Compound & Space group & Case & Theory & Remark & Result & experiment \\
\hline
TiTaSi₄(010) slab & Amm2 & 7.1 Å thick layer & DFT-PBE & - & average DOS within approximately ±0.2 eV of the Fermi level 0.447 states/eV per atom & - \\
GaTaTe₄ & P2/m & - & DFT-r2SCAN & - & average DOS within approximately ±0.2 eV of the Fermi level 0.447 states/eV per atom & - \\
WC-type niobium nitride(112̄0) slab & - & 5.9 Å thick layer & DFT-PBEsol & - & average DOS within approximately ±0.2 eV of the Fermi level 0.582 states/eV per atom & - \\
ordered Ba₀.₂Sr₀.₈ & R3̄m & Srᵢ× center, 35-atom simulation cell, Sr-rich chemical potentials & DFT-PBEsol & - & ΔEf 1.74 eV & - \\
ordered Cs₀.₅Rb₀.₅(100) slab & P4/mmm & 10.4 Å thick layer & DFT-PBE & - & vacuum work function 2.09 eV & - \\
Mn₃Co₃Sn₂ & Amm2 & - & DFT-r2SCAN & doubtful: it includes the strain energy of another functional's geometry & formation enthalpy 0.03 eV per atom & - \\
LaSc₄InN₆ & C2/m & - & MACE-MPA-0 (machine-learned potential) & - & cell volume per atom 12.9 Å³/atom & - \\
SnSi3 & R3m & neutral Si-on-Sn antisite, 28-atom cell & DFT-HSE06 & - & theoretical maximum gap around the Fermi energy 0.891 eV; theoretical gap between the highest occupied and lowest unoccupied levels 0.891 eV & - \\
calcium disilicide (CaSi₂) & - & (112̄0) thin film, approximately 10 Å thick & DFT-PBE & - & vacuum work function 3.96 eV & - \\
fluorite-type lutetium dihydride(110) slab & Fm3̄m & 3.5 Å thick layer & DFT-PBEsol & - & vacuum work function 2.61 eV & - \\
Mg₅Zn₂O₇ & C2/m & Al_Zn center, 1 out of 6 & r2SCAN+D3(BJ)-ATM & doubtful: it includes the strain energy of another functional's geometry & substitution energy E_sub -0.72 eV & - \\
Cu₂NF & P4̄m2 & V_N× center, relative to the pure elements, supercell of 32 atoms & PET-OMat-S (machine-learned potential) & - & ΔEf -1.81 eV & - \\
TiNbN₂(001) slab & I4₁/amd & 6.4 Å thick layer & DFT (LDA) & doubtful & vacuum work function 3.26 eV & - \\
CuPt-ordered Ga2AsSb & R3m & neutral As vacancy, 28-atom cell & DFT-r2SCAN & - & average DOS within approximately ±0.4 eV of the Fermi level 0.214 states/eV per atom & - \\
Bi₅SbTe₃Se₆ & - & 2D slab & PBEsol+D3 & doubtful & EA 4.86 eV & - \\
BaSrHf2O6 & Cmmm & - & DFT-PBE & - & mean electronic dielectric constant ε∞ 4.505; static refractive index n(0) averaged over directions 2.122 & - \\
barium titanium sulfide (BaTiS₃) & Pm & Tiᵢ× center, relative to the pure elements, supercell of 30 atoms & SevenNet-l3i5+D3(BJ) (machine-learned potential) & doubtful & ΔEf -0.64 eV & - \\
Mg₃Se₂S(010) slab & Cmc2₁ & 3.6 Å thick layer & DFT-PBEsol & - & theoretical Eg 3.24 eV & - \\
beta-lithium nitride & P6₃/mmc & - & SCAN & - & theoretical maximum gap around the Fermi energy 1.735 eV; theoretical gap between the highest occupied and lowest unoccupied levels 1.735 eV & Li3N (P6/mmm): band gap 2.2 eV (300 K) \\
InGaS₃(112̄0) slab & R3c & 6.4 Å thick layer & HSE06@PBE & - & E_vac − E_VBM 6.90 eV & - \\
Ti₂Pt₃Se₁₀ & P3̄m1 & - & PBE+D3(BJ) & - & average DOS within approximately ±0.4 eV of the Fermi level 0.305 states/eV per atom & - \\
VNiSi & F4̄3m & - & DFT-PBEsol & - & net spin moment 0.29 Bohr magnetons per atom & - \\
hafnium carbide (HfC) & Immm & - & DFT-PBE & - & average DOS within approximately ±0.4 eV of the Fermi level 0.146 states/eV per atom & - \\
lanthanum silver oxysulfide (LaAgOS) & P4/nmm & (100) facet, 16.4 Å thick layer & HSE06+D3(BJ)-ATM & - & theoretical Eg 2.04 eV & - \\
MnP-type nickel monosilicide(100) slab & Pnma & 7.7 Å thick layer & DFT-PBEsol & - & vacuum work function 4.90 eV & NiSi (Pnma): work function 4.84 eV \\
tetragonal thallium indium diselenide(101) slab & I4/mcm & 5.2 Å thick layer & HSE06@PBE & - & theoretical Eg 2.08 eV & bulk TlInSe2 (I4/mcm): band gap 1.22 eV (single crystal, 300 K, indirect) \\
stannous sulfate (SnSO₄) & Pnma & 2D slab, N = 2 layers & r2SCAN+rVV10 & - & E_vac − E_VBM 8.39 eV & - \\
rocksalt magnesium sulfide & - & - & DFT-PBEsol & - & cell volume per atom 17.4 Å³/atom & volume 17.61 Å³/atom (diffraction) \\
PdNi₆AgIn₄ & Pmm2 & - & DFT-PBE & - & cell volume per atom 17.0 Å³/atom & - \\
ordered FeSe₀.₂₅Te₀.₇₅ & Amm2 & 2D slab, thickness 1 layer & PBE+D3(BJ) & - & mean NN distance 2.471 Å; thickness excluding van der Waals radii 3.720 Å; length of lattice vector a 3.543 Å; lattice parameter b 7.083 Å & - \\
Mg5S4Te & I-4m2 & (100) surface, 8.3 Å film & r2SCAN+rVV10 & doubtful: it includes the strain energy of another functional's geometry & surface energy σ 0.65 J m⁻² & - \\
ordered AuGa₁.₇₅Al₀.₂₅ & Amm2 & V_Ga× center (site 2 of 5), relative to the pure elements, supercell of 24 atoms & DFT-PBEsol & - & ΔEf 1.22 eV & - \\